Task: estimate the G0W0 from r2SCAN result for TlYZnS3 (Cmcm).
Answer: computed QP gap at the G0W0 level 3.72 eV

Q: What does r2SCAN+rVV10 give for In₂V₃Cl₈ (C2/m) (remark: the magnetic order is undecided)?
A: The net magnetic moment μ is 0.23 μB per atom.

Q: What does r²SCAN give for the (01-12) surface of Mg2Ni3Cu (R-3m) (no spin)?
A: The workfunction is 4.10 eV.

Q: What does r²SCAN give for Fe₂CoAl₈ (C2/m)?
A: The largest atomic magnetic moment is 1.30 Bohr magnetons, the spontaneous magnetization is 0.00 T and the unsigned degree of spin polarisation at EF is 0.00 %.

Task: estimate the r²SCAN result for Ag₂ZnSiTe₄ (I4̄).
Answer: elastic shear modulus 17 GPa and Young's modulus E 46 GPa

Task: estimate the r2SCAN+rVV10 result for Rb₂MoO₄ (Fd3̄m).
Answer: B0 44 GPa

Task: estimate the r²SCAN result for W₄Al₃B₄ (Immm).
Answer: net magnetic moment μ 0.00 μB per atom

Task: estimate the r²SCAN result for the (101) Sr₂Ag₅Sn₃ surface (Ibam).
Answer: workfunction 3.92 eV

Q: What does a calculation of effective masses (r2SCAN on HSE06's structure, without spin-orbit coupling) give for TlBaSnTaO6 (F-43m)?
A: The vertical energy spacing from the valence band edge to the next band below is 1.58 eV.

Q: What does r²SCAN give for the (011) surface of Co23OsPt8 (Amm2)?
A: The specific surface energy is 2.07 J/m².

Task: estimate the r2SCAN+rVV10 result for ScNbBi₂ (P3̄m1).
Answer: largest atomic magnetic moment 0.99 Bohr magnetons, spontaneous magnetization 0.00 T, unsigned degree of spin polarisation at EF 0.00 % and energy change from FM to the most stable non-FM ordering -69 meV per magnetic atom

Task: estimate the r2SCAN+rVV10 result for CdGa4Sb4Se (R3m).
Answer: elastic shear modulus 30 GPa and Young's modulus E 76 GPa

Task: estimate the r2SCAN+rVV10 result for GeSi₅ (Pbam).
Answer: net magnetic moment μ 0.00 μB per atom

Task: estimate the r²SCAN result for AlTaO4 (P-421m).
Answer: crystallographic density Dx 7.30 g/cm^3, energy relative to competing phases 37 meV per atom and energy of cohesion 6.99 eV/atom
In experiments on AlTaO4 (alumotantite, Pbcn), the density is 7.47 g/cm³.

Q: What does r²SCAN give for Fe₅Ge (P3̄m1)?
A: The mean atomic volume is 12.0 Å^3/atom.

Q: What does r²SCAN give for FeNi₃ (I4/mmm)?
A: The weighted surface energy γ̄ (Wulff shape) is 2.34 J/m², the flatness of the equilibrium crystal shape is 1.01, the degree of elongation of the equilibrium particle shape is 1, the equilibrium crystal shape (ECS) sphericity Ψ is 0.94 and the formation energy E_f of 5 nm NPs is 0.105 eV/atom.

Q: What does r2SCAN+U+rVV10 give for ilmenite-type ZnTiO₃?
A: The crystallographic density Dx is 5.23 g/cm^3 and the energy relative to competing phases is -1 meV per atom.
As measured, it has a density of 5.12 g/cm³ (298 K).

Task: estimate the r2SCAN+rVV10 result for Mo₃N₄ (P6₃/mmc) (spin polarization neglected).
Answer: enthalpy of formation -0.49 eV/atom

Q: What does r2SCAN+DMFT at 600 K give for V3(PO4)2 (P21/c) (double counting: following, kelvin: 600)?
A: The magnetic-ion PDOS normalized to the total DOS at the poorer DMFT gap edge (0 when the gap is absent or determined by a wide band) is 84 %.

Q: What does r2SCAN+rVV10 give for the (101̄2) Er₂RhAs₂ surface (P6₃/mmc)?
A: The specific surface energy is 1.40 J/m².

Task: estimate the r²SCAN result for the (112̄2) Pd₆Ge₂Bi surface (P6̄2c) (remark: on the PdGe side of (11−22), with the saddle 0.25 eV below the gas).
Answer: r²SCAN barrier height Eb for dissociative chemisorption of gaseous H₂ 0 eV

Task: estimate the HSE06 result for Al₂SeO₆ (P4₂/mnm).
Answer: computed band gap 3.49 eV

Q: What does r²SCAN give for the (001) L10 NiPt surface (P4/mmm)?
A: The specific surface energy is 2.37 J/m².

Q: What does PBEsol give for Li₄CaW₃O₁₂ (P2/c)?
A: The mean atomic volume is 10.8 Å^3/atom.

Q: What does r2SCAN+rVV10 give for Cu2MgTiTe4 (P-42m)?
A: The enthalpy of formation is -0.58 eV/atom.

Q: What does r2SCAN+U+rVV10 give for Co₆Ta₂Mo₂O₁₇ (R32)?
A: The net magnetic moment μ is 0.00 μB per atom.

Q: What does r2SCAN+U give for CrNbO4 (Cmmm)?
A: The net magnetic moment μ is 0.00 μB per atom.

Q: What does r²SCAN give for NaInSe₂ (I4̄2d)?
A: The mean atomic volume is 30.3 Å^3/atom.
Experiment gives NaInSe2 (R-3m) a volume of 23.79 Å³/atom (diffraction).

Task: estimate the r²SCAN result for ZnPt₂Ru₃O₁₂ (P4̄2₁m).
Answer: mean atomic volume 10.7 Å^3/atom

Q: What does HSE06 give for Hg₁₀GeTcSe₄S₈ (Pc)?
A: The computed direct gap Eg^dir is 0.91 eV.

Q: What does HSE06 give for PbAl₂O₄ (Ama2)?
A: The computed direct gap Eg^dir is 5.26 eV and the computed Eg^SOC is 5.00 eV.

Task: estimate the r2SCAN+rVV10 result for Ga₂S₃ (I4̄).
Answer: mean atomic volume 22.6 Å^3/atom
In experiments on Ga2S3 (Cc), the volume is 21.34 Å³/atom (294 K, diffraction).